Computed values

Q: What does DFT-r2SCAN give for LiPrCo26Ni14Al4B12 (space group R3m) (remark: 4f moments left out)?
A: The absolute spin polarisation at the Fermi level is 32 % and the energy of the lowest non-ferromagnetic order relative to the ferromagnetic state is 11 meV per magnetic atom.

Q: What does r²SCAN+rVV10 give for Sr3Pd (space group Pnma)?
A: The atomic volume is 38.5 Å³ per atom.

Task: estimate the RPA, on RPBE's structures result for the (0001) face of Hf2In2C (space group R-3m) (sites: 1).
Answer: ΔE_H* (RPA) 0.27 eV

Task: estimate the DFT-r2SCAN result for ScH2Br (space group P21/m).
Answer: theoretical smallest direct gap 2.74 eV

Task: estimate the r²SCAN+rVV10 result for the (11-21) face of Au2InBi2 (space group P63/mmc).
Answer: surface energy 0.64 J m-2

Task: estimate the G0W0 from r²SCAN result for LaRhO3 (space group Pnma).
Answer: theoretical minimum direct gap minus fundamental gap from G0W0, excluding exciton binding 0.00 eV

Q: What does r²SCAN, of the electrons alone, at long wavelengths give for GaAl(BO3)2 (space group R-3)?
A: The refr. index is 1.803 and the birefringence is 0.084.

Q: What does DFT-PBEsol give for Hf4Zr16O37S (space group P1) (compare: mixture)?
A: The DFT energy gap at the PBEsol level is 1.10 eV.

Task: estimate the r²SCAN+rVV10 result for Sc4SbTe3 (space group I4/mmm).
Answer: shear modulus G 37 GPa and elastic modulus (E) 95 GPa

Task: estimate the DD-r²SCANH with spin-orbit coupling result for Ba3SiTeSe4 (space group I4/mcm).
Answer: theoretical band gap 2.72 eV

Task: estimate the DFT-PBEsol result for the (102) face of KPtGa6 (space group P4/mmm) (remark: perhaps lowered by a distortion).
Answer: surface energy 0.80 J m-2

Q: What does DFT-r2SCAN give for the (11-3) face of Y15Ga3TeS11 (space group P1)?
A: The surface energy is 0.73 J m-2.

Q: What does DFT-r2SCAN give for TmNi2Ge2 (space group I4/mmm)?
A: The shear modulus G is 52 GPa and the elastic modulus (E) is 139 GPa.

Task: estimate the DFT-r2SCAN result for Ni26Rh2Pd6Pt43Zn (space group P3).
Answer: atomic volume 14.0 Å³ per atom

Task: estimate the a learned potential, on slabs that it relaxed and DFT didn't result for Mn2Ni3Bi4 (space group P42/m).
Answer: average surface energy of the equilibrium crystal shape from slabs relaxed with a machine-learned potential rather than DFT 0.56 J m-2, fractional contribution of the dominant facet family to the Wulff surface area, using MLFF-relaxed rather than DFT-relaxed slabs 64 %, equilibrium morphology flatness from MLFF-optimised slabs without DFT re-optimisation 1, Wulff shape elongation (MLIP-relaxed slabs, no DFT relaxation) 1.91 and Wulff shape sphericity (MLIP-relaxed slabs, no DFT relaxation) 0.84

Q: What does r²SCAN+U give for Fe2W3O12 (space group Pbcn) (element: O)?
A: The surface oxygen vacancy formation energy is 4.03 eV.

Q: What does DFT-HSE06 give for BaTiP2 (space group R-3m)?
A: The theoretical band gap is 0.00 eV.

Task: estimate the r²SCAN+rVV10 result for Hg3SeS2 (space group Cc).
Answer: net magnetic moment μ 0.00 μB/atom

Task: estimate the DFT-r2SCAN result for orthorhombic holmium aluminate.
Answer: atomic volume 10.1 Å³ per atom
In the lab, it shows a volume of 10.16 Å³/atom (diffraction).

Q: What does DFT-r2SCAN give for ScVO3 (space group R-3)?
A: The theoretical band gap is 0.45 eV.

Task: estimate the DFT-r2SCAN result for the (01-12) face of Ru2B (space group P-3m1).
Answer: surface energy 1.86 J m-2

Q: What does r²SCAN+U give for Mg3VO4 (space group P2/c)?
A: The shear modulus G is 127 GPa and the elastic modulus (E) is 306 GPa.

Q: What does DFT-r2SCAN give for the (112) surface of V5NiRh2 (space group P-4m2)?
A: The WF is 4.19 eV.

Task: estimate the DFT-r2SCAN result for KNaSr2Ti2Ta2N8 (space group P4mm).
Answer: ρ_calc 5.49 g/cm³, energy above the convex hull of competing phases 64 meV atom⁻¹ and cohesive energy 5.62 eV atom⁻¹

Task: estimate the DFT-r2SCAN result for FeIr4 (space group I4/m).
Answer: B0 320 GPa

Q: What does r²SCAN+D4 give for C32H34BO4N (space group P1)?
A: The ρ_calc is 1.30 g/cm³ and the energy above the convex hull of competing phases is 221 meV atom⁻¹.

Q: What does DFT-r2SCAN give for the (20-21) surface of Hf3N (space group P6322)?
A: The surface energy is 2.41 J m-2.

Task: estimate the DFT-r2SCAN result for the (112) face of Mn2Fe3Ga3 (space group Pmmm).
Answer: surface energy 1.50 J m-2

Task: estimate the the study of doping limits (r²SCAN, against HSE06's band edges) result for Ba4HfO6 (space group R-3c).
Answer: depth of the n-type pinning level below the bottom of the conduction band 0.57 eV

Q: What does PET-MAD, in a cluster expansion on structures that the potential relaxed and DFT didn't give for ordered Cu2Se0.375S0.625 (space group P2) (pair: S Se)?
A: The proportion of antisites at 1000 K predicted by a cluster expansion of machine learning interatomic potential energies is 62.4 % and the E_ord (MLIP-CE) is 0.0 meV atom⁻¹.

Task: estimate the DFT-r2SCAN result for Y4NiS3 (space group P2/c).
Answer: formation energy per atom -1.79 eV atom⁻¹

Q: What does DFT-r2SCAN give for Fe2Sb (space group P-3m1) (remark: the magnetic order is undecided)?
A: The site magnetic moment (max.) is 2.88 μB, the saturation magnetic polarisation Js is 1.35 T, the absolute spin polarisation at the Fermi level is 14 % and the energy of the lowest non-ferromagnetic order relative to the ferromagnetic state is 2 meV per magnetic atom.